Computed values

beta-Ge3N4 / PBE0@PBE / calculated band gap Eg 4.37 eV
ordered Ge0.5Si0.5O2 in C2, #5, uniaxial strain ε = -3% along [001] / HSE06@PBE / calculated band gap Eg 6.22 eV
ordered In0.625Sc0.375N in P-4, #81 / SevenNet-l3i5 (machine-learned potential) / volume per atom 15.5 Å³/atom
Ga3Te2S in P-3m1, #164, 17% unlike-species pairs, P3m1 ordering / SCAN (remark: doubtful: a label or description may not fit the structure that was computed) / density of states within about 0.4 eV of the Fermi energy 0.361 states/eV per atom
GaAgPtMg in F-43m, #216 / PBEsol / lattice parameter a 6.333 Å / volumetric mass density 10.38 g cm⁻³ / mean nearest-neighbour distance 2.742 Å
MoW2 in Cmme, #67, +2.4% (001) biaxial strain / LDA / volume per atom 15.8 Å³/atom
ZnK4P2 in R-3m, #166 / HSE06@PBE / calculated band gap Eg 1.57 eV
MnP-type PtGe / PBEsol / density of states within about 0.4 eV of the Fermi energy 0.288 states/eV per atom
FeSb2 in Pnnm, #58 / MACE-MPA-0 (machine-learned potential) / volume per atom 20.2 Å³/atom [lab value: volume 20.32 Å³/atom (diffraction)]
Cu2Ni in Fm-3m, #225 / LDA (remark: doubtful: differences from other cells or methods may come from unequal k-meshes, smearings or other settings; without LO-TO splitting) / highest phonon wavenumber at q = 0 (without LO–TO splitting) 287 cm^-1
SnSi2O6 in C222, #21 / rSCAN / directionally averaged hole effective mass (harmonic mean) 1.989 m₀
ordered Sn0.2Si0.8C in I-4m2, #119, +3% (100) biaxial strain / PET-OMAD-S (machine-learned potential) / volume per atom 11.9 Å³/atom
ordered Sn0.25Si0.75O2 in P3, #143, at the lattice parameters of GeSi3O8 / r2SCAN / electron effective mass m* 0.70 m₀
HfTiSe2Te2 in P3m1 / PBE+D3(BJ) / volume per atom 24.7 Å³/atom
As2Te3, two-dimensional structure / PBE / ionization potential (IP) 4.44 eV
Hf3MoN2 in Amm2, +3.6% uniaxial strain along [001] / PBE / volume per atom 14.9 Å³/atom